We ran GGA-PBEsol on V substituting for Ag in chalcopyrite AgAlSe2 in I-42d (10% V) and found that its net spin moment of the cell is 3.926 μB and its largest spin moment on one atom is 2.776 μB. We ran AM05 on a slab model of the (112̄0) surface of BaLaAu₄ (around 7 Å in thickness, indices relative to the ordered structure's axes, outermost Au exchanged for Pt) (remark: doubtful) and found that its density of states within about 0.2 eV of the Fermi level is 0.488 states/eV per atom. When a nanosheet of Pt₃TeSe₅ in R3 (1L nanosheet) is calculated with HSE06+D3(BJ) (remark: doubtful: it includes the strain energy of another functional's geometry), the energy of formation is -0.2 eV per atom. We ran r²SCAN+rVV10 on LaFeCoB₂ in I4̄m2 and found that its volume is 13 Å³ per atom. When a neutral manganese-on-arsenic antisite defect (site 2 of 2) in MnHfAs₂O₈ in I4̄m2 (36-atom supercell, elemental reference states) is calculated with HSE (remark: not the ground state; doubtful: it includes the strain energy of another functional's geometry), the defect formation energy is 1.1 eV. We ran PBEsol+DMFT on a neutral manganese-on-chromium antisite defect in Mn₂Cr₃AlS₈ in R3̄m (supercell size: 28 atoms) and found that its largest lasting moment of a d shell in the paramagnet is 4.710 μB and its largest instantaneous moment of a d shell is 4.742 μB. We ran r²SCAN on a (100) slab of beta-WB in Cmcm (slab thickness = 4.7 Å) and found that its surface energy is 3.9 J/m². We ran r²SCAN+SOC on Cu₂C₃S₃ in P1̄ and found that its density of states within about 0.4 eV of the Fermi level is 0.210 states/eV per atom. We ran SevenNet-0 (machine-learned potential) on Mg₂CoSn in P6₃/mmc and found that its volume is 18 Å³ per atom. When a manganese dopant on an iridium site in L12 TiIr₃ (substitution level 1/24) is calculated with GGA-PBEsol, the density of states within about 0.4 eV of the Fermi level is 0.730 states/eV per atom, the spin polarisation near the Fermi level is -1.25 %, the net spin moment of the cell is 2.461 μB and the largest spin moment on one atom is 2.685 μB. When tetragonal zircon BiVO₄ is calculated with HSE, the calculated widest gap near the Fermi level is 3.871 eV and the calculated gap between filled and empty levels is 3.871 eV. When S substituting for C in Ti3AlC2 in P63/mmc (1 in 16) is calculated with r²SCAN, the substitution energy is 0.1 eV. When FeIr₂Rh in Pmm2 is calculated with r²SCAN (remark: not the ground state), the density of states within about 0.2 eV of the Fermi level is 0.955 states/eV per atom, the mean Fermi velocity is 3.554 10⁵ m/s, the spin polarisation near the Fermi level is -2.95 % and the largest spin moment on one atom is 3.088 μB. We ran r²SCAN on an aluminum dopant on a gallium site (site 8 of 8) in ordered GaAs₀.₈₇₅Sb₀.₁₂₅ in P3m1 (12.5% Al-doped) and found that its lattice constant a is 4.037 Å, its lattice constant c is 26.65 Å, its mean distance from the doped site to its 4 nearest neighbours is 2.515 Å and its change in volume per atom is 0.104 %. When the (100) surface of NiAg2Zn5 in I4/mmm (10.0 Å film) is calculated with GAM, the density of states within about 0.2 eV of the Fermi level is 0.285 states/eV per atom. As measured, bulk GaTaO4 (P2/c) has a band gap of 4.61 eV (powder, diffuse reflectance). When a (110) slab of GaTaO₄ in C2/m (slab thickness = 10.8 Å) is calculated with HSE12s, the calculated band gap is 5.6 eV. We ran GGA-PBEsol on a vanadium dopant on a hafnium site in HfAsP in P4/nmm (substitution level 1/8) and found that its substitution energy is 1.7 eV. We ran LDA on the neutral selenium vacancy (site 2 of 4) in PbCd₅S₂Se₄ in Cm (36-atom supercell, elemental reference states) (remark: doubtful: it includes the strain energy of another functional's geometry) and found that its defect formation energy is 3.5 eV. When NaCd₂InS₄ in I4̄2m is calculated with HSE, the energy of formation is -0.9 eV per atom. When the (11-20) surface of TiNb3CN3 in R3m (7.7 Å film) is calculated with HSE, the density of states within about 0.2 eV of the Fermi level is 0.261 states/eV per atom. When Cu₆Zn₆In in C2/m is calculated with r²SCAN+SOC, the density of states within about 0.4 eV of the Fermi level is 0.202 states/eV per atom. When the neutral silver vacancy (next to 6 Ag and 6 Pd) in Pd₇Ag₅ in Pmm2 (supercell size: 36 atoms) is calculated with HSE, the density of states within about 0.4 eV of the Fermi level is 0.536 states/eV per atom. We ran GGA-PBEsol on Zn₂CdHg₄STe₆ in Cm and found that its energy of formation is -0.3 eV per atom. When Sn substituting for Si (site 5 of 5) in CaSi2O5 in P-1 (1 in 8) is calculated with DD-RSH-CAM, the calculated widest gap near the Fermi level is 7.853 eV and the calculated gap between filled and empty levels is 7.853 eV.